Calculated properties

According to DFT (r2SCAN), Lu₂O₂Se (space group P3̄m1, No. 164) has a calculated minimum direct band gap of 2.60 eV.

According to hybrid DFT (HSE06), C₈H₁₂CdN₆S₄ (space group P2₁/c, No. 14) has a calculated minimum direct band gap of 4.87 eV and a calculated Eg^SOC of 4.86 eV.

At the hybrid DFT (HSE06) level, Cl₈Ga₂Pt (space group C2/m, No. 12) shows a calculated minimum direct band gap of 3.81 eV, a calculated Eg^SOC of 3.59 eV and a calculated lowest direct bandgap including spin-orbit interaction of 3.61 eV.

At the GW (G₀W₀@r²SCAN) level, CrN₃Sr₂ (space group P1̄, No. 2) shows a calculated minimum direct band gap of 1.73 eV, a VBM quasiparticle weight Z of 0.71, a QP weight at the CBM of 0.74, a calculated Eg^SOC of 1.67 eV and a calculated lowest direct bandgap including spin-orbit interaction of 1.73 eV.

At the hybrid DFT (HSE06) level, Li4Ba2SrP4 (space group Immm) shows a calculated minimum direct band gap of 1.22 eV and a calculated Eg^SOC of 1.09 eV.

According to hybrid DFT (HSE06), CaO₆SnTl₂ (space group R3, No. 146) has a calculated minimum direct band gap of 1.81 eV, a calculated Eg^SOC of 1.79 eV and a calculated lowest direct bandgap including spin-orbit interaction of 1.79 eV.

According to hybrid DFT (HSE06), C₁₄F₈S₄ (space group P2₁/c, No. 14) has a calculated minimum direct band gap of 3.51 eV and a calculated Eg^SOC of 3.18 eV.

At the hybrid DFT (HSE06) level, K₃PrSe₆Tb₂ (space group C2/m, No. 12) (remark: 4f levels left out) shows a calculated minimum direct band gap of 3.14 eV.

At the hybrid DFT (HSE06) level, MoO3-II (space group P21/m) shows a calculated minimum direct band gap of 4.23 eV and a calculated Eg^SOC of 3.29 eV. In the lab, MoO3 (Pnma) shows a band gap of 2.9 eV (direct). In the lab, MoO3 (orthorhombic alpha-MoO3, Pnma) shows a smallest direct gap of 3.2 eV (nanostructure, diffuse reflectance spectroscopy).

At the hybrid DFT (HSE06) level, AgSO4·H2O (space group P-1) shows a calculated minimum direct band gap of 2.21 eV.

At the hybrid DFT (HSE06) level, C₁₁H₁₁F₂NO₃ (space group P2₁, No. 4) shows a calculated minimum direct band gap of 4.93 eV and a calculated Eg^SOC of 4.93 eV.

According to r²SCAN+rVV10, C₁₀H₂₂Cl₄N₂Pd (space group P2₁/c, No. 14) has a calculated minimum direct band gap of 2.22 eV.